Calculated properties

With r²SCAN, we obtain for mercury(II) selenide (space group Cmc2₁) a V/N of 29.6 Å^3/atom. When HgSe (F-43m) is measured, the volume is 28.15 Å³/atom (diffraction).
With PBEsol, we obtain for intermetallic CaMg₅Al₂ (space group C2/m) a ρ_calc of 1.966 g cm⁻³, an average nearest-neighbor distance of 2.908 Å and an average nearest-neighbor distance around Al (CN = 9) of 2.985 Å.
Calculations on Te substituting for Br in PtCl2Br2 (space group P-1) (1 in 14) with HSE06+D3(BJ) yield a calculated electronic gap between occupied and empty levels of 1.420 eV, a net spin magnetic moment per cell of 1 μB and a max. atomic spin moment ms of 0.516 μB.
Calculations on a neutral Te-on-Ga antisite (site 5 of 5) in a sheet of InGa5Te3Se3 (36-atom cell, from the pure elements) with PBEsol (remark: doubtful) yield a formation enthalpy of 2.18 eV.
With TASK, we obtain for the (001) surface of Au2Cu (space group I4/mmm) (17.2 Å film) (remark: doubtful) an electronic DOS in a window of about ±0.2 eV centered on the Fermi energy of 0.231 states/eV per atom.
With DD-PBE0, we obtain for SrB2S4 (space group P2/m) a calculated largest gap near EF of 3.857 eV and a calculated electronic gap between occupied and empty levels of 3.857 eV.
Calculations on the point defect Y_Ba (site 1 of 2) in 6H-barium ruthenium trioxide (on 1 of 6 sublattice sites) with HSE06 (remark: doubtful) yield an electronic DOS in a window of about ±0.4 eV centered on the Fermi energy of 0.247 states/eV per atom.
Calculations on the point defect Na_Tl⁰ (next to 4 K, 2 Na and 6 Tl) in intermetallic K₈Na₃Tl₁₃ (space group R3̄m) (24-atom host supercell, chemical potentials taken from the elemental phases) with PET-OMAD-S (machine-learned potential) yield a formation enthalpy of 0.31 eV.
With r²SCAN, we obtain for a (101̄0)-oriented intermetallic TiTa₂Mo₆ surface (space group P3̄1m) (13.3-Å-thick slab) an electronic DOS in a window of about ±0.2 eV centered on the Fermi energy of 0.767 states/eV per atom.
Calculations on the (001) surface of Cd2SiO4 (space group Fddd) (14.8 Å film) with MS-B86bl yield a calculated E_gap of 1.67 eV.
Calculations on intermetallic Mg₃Au₂Zn₄ (space group C2/m) with HSE06 (remark: doubtful: it includes the strain energy of another functional's geometry) yield a heat of formation of -0.26 eV atom⁻¹.
With HSE06, we obtain for NaInP (sodium indium phosphide) (space group C2/m) a calculated largest gap near EF of 0.978 eV and a calculated electronic gap between occupied and empty levels of 0.978 eV.